DFT results

Crystal, Space group, Case, Method, Remark, Largest spin moment on one atom [μB], measured
(010) Na2MnCl4 surface, Pbam, 11.8 Å slab, PBEsol, -, 4.260, -
Ti3VO8, Cm, -, PBE, -, 0.901, -
BaSr2Ti3O9, P4/mmm, "neutral O interstitial, 30-atom cell", r2SCAN, doubtful: the cell's symmetry or starting geometry may have kept it from a lower structure, 1.130, -
Ba2Mn2OSe2F2, I4/mmm, -, PBEsol, -, 3.837, -
Al2TeSe, -, "Sn substituting for Al (next to 1 Al and 3 Te) in a sheet, 1 in 18", revPBE+D3, -, 0.044, -
VOCl, Pmmn, "sheet, 2 layers", r²SCAN+rVV10, -, 1.870, -
MoPtS3Se, Pm, "freestanding sheet, 3-layer slab", rVV10, -, 0.000, -
Al4HfTiO10, Amm2, "N substituting for O (next to 2 Al and 2 Hf), 10% N", PBEsol, doubtful: two programs disagree under PBEsol, 0.429, -
TiVO4, Cmmm, -, PBEsol, -, 0.916, -
CuZnO2, -, "slab cut parallel to the (110) plane, ~8 Å thick ({110} of the parent tetragonal lattice), outermost Cu replaced by Mg", HSE03, -, 0.702, -
chromium phosphorus tetrasulfide, C2/m, -, LDA, -, 3.111, "ordered moment 2.8 μB (for Cr, give or take 0.1, at 3 K, by neutron diffraction, on a powder)"
Ge3Si3N8, P-6, "neutral N vacancy defect (next to 3 Ge), 28 atoms/cell", PBEsol, -, 0.127, -